At the HISS level, Ga₄In₃Sb₇ [No. 160] shows a computed smallest direct gap of 0.417 eV.
At the DFT-PBEsol level, AlGaCu₂O₂Se₂ [No. 5] (remark: without LO-TO splitting) shows a highest Γ-point phonon frequency of 691 cm⁻¹.
According to TASK, Mg₄BeS₅ [No. 119] has a computed smallest direct gap of 5.096 eV.
At the r2SCAN+D3(BJ) level, Ga₂Au₂Se₃Te [No. 160] shows a density of states within about 0.2 eV of the Fermi energy of 0.342 states/eV per atom.
At the LMBJ level, AlLiK₂H₆ [No. 225] shows a computed Eg of 4.94 eV.
According to OFR2, Ni₇Ru [No. 225] (remark: doubtful: it includes the strain energy of another functional's geometry) has an E_f of 0.09 eV/atom.
At the DFT-PBEsol level, manganese carbodiimide [No. 187] shows a volume of 11.0 Å³/atom.
According to r2SCAN+D3(BJ)-ATM, ScNa₃Cl₆ [No. 148] has a volume of 24.3 Å³/atom.
At the DFT-r2SCAN level, SnZrSr₂O₆ [No. 6] shows a lowest q = 0 optical phonon frequency ν_opt (minus sign if imaginary) of 56.79 cm⁻¹.
At the mBEEF level, AlAg₂BSe₄ [No. 82] shows a direction-averaged hole mass mh (harmonic mean) of 0.846 m_0.
At the DFT-r2SCAN level, NiCuCo₂Zr₈ [No. 89] shows an E_f of -0.19 eV/atom.
At the MACE-MPA-0+D3(BJ) (machine-learned potential) level, zirconium trisulfide [No. 11] (+1.5% axial strain in the [100] direction) shows a strain energy Es of 1.544 meV atom⁻¹ and a uniaxial stress σ (positive in tension) of 1.553 GPa.
According to PET-MAD-S 1.6 (machine-learned potential), lithium aluminum selenide [No. 164] (remark: without LO-TO splitting) has a highest Γ-point phonon frequency of 423 cm⁻¹.
According to MS2, Ru₂ZrSb [No. 123] has a volume of 16.6 Å³/atom.
At the HISS level, Bi₂Mn₂Ba [No. 139] (at p = 2 GPa) shows a volume of 29.6 Å³/atom.
At the DFT-HSE06 level, Rh₄Zr₄Zn₃Mg [No. 107] shows a volume of 16.7 Å³/atom.
At the DFT (LDA) level, SrCa2AgN [P4/mmm] (remark: doubtful: it includes the strain energy of another functional's geometry) shows an E_f of -0.63 eV/atom.
At the DFT-PBEsol level, CuIr₂Y₂ [No. 71] (-4.5% axial strain in the [010] direction) shows a lowest q = 0 optical phonon frequency ν_opt (minus sign if imaginary) of 82.11 cm⁻¹.
According to MACE-MPA-0 (machine-learned potential), AlAu₂Zn [No. 123] has an E_f of -0.26 eV/atom.
At the evGW@r2SCAN level, Zn₂BeHgS₂Se₂ [No. 3] shows a computed Eg of 2.43 eV.
At the DFT-PBEsol level, YLa₂Ag [No. 99] shows a density of states within about 0.2 eV of the Fermi energy of 1.400 states/eV per atom, a ⟨vF⟩ of 2.645 10⁵ m/s, a modulus of rigidity (Hill average) of 19.70 GPa, a Hill Young's modulus EH of 49.99 GPa, a stiffness matrix element C11 of 60.98 GPa and a stiffness matrix element C12 of 24.21 GPa.
According to DFT-HSE06, titanium disulfide [No. 60] has a volume of 19.0 Å³/atom. Experimentally, TiS2 (C2/m) has a volume of 39.12 Å³/atom (diffraction).
At the SevenNet-0 (machine-learned potential) level, GaNiO₃ [No. 194] (biaxial ε∥ = +1%, (11-20) plane) shows a lowest q = 0 optical phonon frequency ν_opt (minus sign if imaginary) of 57.65 cm⁻¹.
At the vdW-DF-cx level, Nb₂Ba₂O₇ [No. 12] (remark: doubtful: it includes the strain energy of another functional's geometry) shows an E_f of -3.10 eV/atom.